First-principles data

According to PET-OMAD-S (machine-learned potential), tetragonal Hg$_{5}$S$_{4}$Se (I$\bar{4}$, No. 82) (remark: without LO-TO splitting) has a maximum zone-center phonon frequency (no LO-TO splitting) of 273 cm-1.
According to r²SCAN, SiC (Imm2) (at 2 GPa) has a cell volume per atom of 11 Å3/atom. Measurements on SiC (R3m) at ambient pressure find a volume of 10.33 Å³/atom (diffraction).
According to r²SCAN, trigonal Zr$_{2}$N (P$\bar{3}$m1, No. 164) has a formation energy from the elements of -1.3 eV/atom.
According to GGA-PBEsol, Ca3MgTe4 (P-43m) has a formation energy from the elements of -1.2 eV/atom.
At the MACE-MPA-0 (machine-learned potential) level, LuSbO4 (I41/a) shows a min. optical phonon freq. at Γ (imag. as negative) of 49.58 cm-1.
At the r²SCAN level, trigonal Rb$_{2}$SrO$_{2}$ (P$\bar{3}$m1, No. 164) shows an arithmetic mean of the Voigt and Reuss shear moduli of 6.72 GPa, a VRH Young's modulus of 16.62 GPa, an elastic stiffness coefficient c$_{11}$ of 59.40 GPa, an elastic stiffness coefficient c$_{12}$ of 13.76 GPa and an elastic stiffness coefficient c$_{13}$ of 2.30 GPa.
According to rVV10, NiAsTe (P3m1) has a B$_{0}$ of 53 GPa.
According to PET-OMat-S+D3(BJ) (machine-learned potential), trigonal HfSSe (P3m1, No. 156) (at 2 gigapascals) (remark: without LO-TO splitting) has a maximum zone-center phonon frequency (no LO-TO splitting) of 332 cm-1.
At the GGA-PBEsol level, monoclinic K$_{3}$AgAu$_{2}$Cl$_{6}$ (C2/m, No. 12) shows a m$_{e}$* of 0.66 m0.
At the PBE0-1/3 level, trigonal SrPb$_{2}$Te$_{3}$ (P$\bar{3}$m1, No. 164) shows a theoretical minimum vertical band gap of 2.550 eV.
At the BEEF-vdW level, CoPtSi2 (Pmc21) shows a formation energy from the elements of -0.6 eV/atom.
At the PBEsol+D3 level, kesterite Cu$_{2}$CdGeSe$_{4}$ shows a formation energy from the elements of -0.3 eV/atom.
At the GGA-PBEsol level, HfTiRh6 (P4/mmm) shows a mean density of states in a window of roughly ±0.2 eV centred on E$_{F}$ of 0.914 states/eV per atom, an arithmetic mean of the Voigt and Reuss shear moduli of 131.8 GPa, a VRH Young's modulus of 336.9 GPa, an elastic stiffness coefficient c$_{11}$ of 454.3 GPa, an elastic stiffness coefficient c$_{12}$ of 108.7 GPa and an elastic stiffness coefficient c$_{13}$ of 195.7 GPa.
At the GGA-PBEsol level, rhombohedral SrZn$_{2}$TeO$_{6}$ (R$\bar{3}$, No. 148) shows a B$_{0}$ of 102 GPa.
According to r²SCAN, cubic Nb$_{4}$Rh$_{4}$Sn$_{3}$Sb (P$\bar{4}$3m, No. 215) (under biaxial strain of -1% in the (111) plane) has a min. optical phonon freq. at Γ (imag. as negative) of 73.45 cm-1.
At the optB88-vdW level, orthorhombic W$_{2}$MoSi (Ama2, No. 40) shows a formation energy from the elements of -0.1 eV/atom.
According to HSE, tetragonal CsKRb$_{2}$Mg$_{4}$As$_{4}$ (I4mm, No. 107) (remark: without LO-TO splitting) has a maximum zone-center phonon frequency (no LO-TO splitting) of 309 cm-1.
At the r²SCAN level, Ba4P2O (Cmce) (-0.5% biaxial strain in the (001) plane) shows a strain-induced change in total energy of 0.303 meV/atom and a mean in-plane stress (negative in compression) of -0.305 GPa.
At the OFR2 level, tetragonal TaIr$_{2}$Cu (I4/mmm, No. 139) shows a cell volume per atom of 14 Å3/atom.
At the GGA-PBEsol level, wolframite-type ScNbO4 (P2/c) (+3% biaxial strain in the (001) plane) shows a theoretical minimum vertical band gap of 3.545 eV. Experimentally, unstrained ScNbO4 (monoclinic wolframite-type, P2/c) has a band gap of 4.8 eV (powder, UV-vis diffuse reflectance).
At the r2SCAN+SOC level, tetragonal Ta$_{2}$Cu$_{2}$In (I4/mmm, No. 139) (remark: doubtful: it includes the strain energy of another functional's geometry) shows a formation energy from the elements of 0.2 eV/atom.
According to HSE, Cd2Gd2NiPtGe4 (C222) has a formation energy from the elements of -0.5 eV/atom.
At the r²SCAN level, Hg5SSeTe3 (No. 160) (+1% uniaxial strain along [0001]) shows a mean transverse normal strain of -0.304 %.
According to WC, trigonal CaInAlGe$_{2}$ (P3m1, No. 156) has a mean density of states in a window of roughly ±0.2 eV centred on E$_{F}$ of 0.128 states/eV per atom.
At the HSE level, Ba3SrCa2F6 (C2/m) shows a cell volume per atom of 27 Å3/atom.
According to SevenNet-l3i5 (machine-learned potential), rhombohedral LaY$_{2}$Al$_{9}$ (R$\bar{3}$m, No. 166) has a cell volume per atom of 20 Å3/atom.
At the PET-OMAD-S (machine-learned potential) level, rhombohedral SnGe$_{3}$ (R3m, No. 160) (under biaxial strain of +1.5% in the (0001) plane, other dimensions fixed) shows a strain-induced change in total energy of 4.548 meV/atom and a mean in-plane stress (negative in compression) of 1.850 GPa.
At the r²SCAN level, tetragonal Ti$_{2}$MoAl$_{5}$ (I4/mmm, No. 139) shows a mean density of states in a window of roughly ±0.2 eV centred on E$_{F}$ of 0.581 states/eV per atom.
According to GGA-PBEsol, orthorhombic YZrAg$_{4}$ (Cmmm, No. 65) has a bulk resistivity at room temperature of 24 μΩ·cm.
According to GGA-PBEsol, Y3Ir2Au (P4/mmm) has a ρλ along the c-axis of 14.79 10⁻¹⁶ Ω m².
At the DFT-LDA level, trigonal PtTe$_{2}$ (P$\bar{3}$m1, No. 164) shows a cell volume per atom of 24 Å3/atom. As measured, PtTe2 (P-3m1) has a volume of 24.43 Å³/atom (diffraction).
At the SevenNet-l3i5 (machine-learned potential) level, cubic TiNiCoAl (F$\bar{4}$3m, No. 216) (at 8 gigapascals) shows a cell volume per atom of 12 Å3/atom.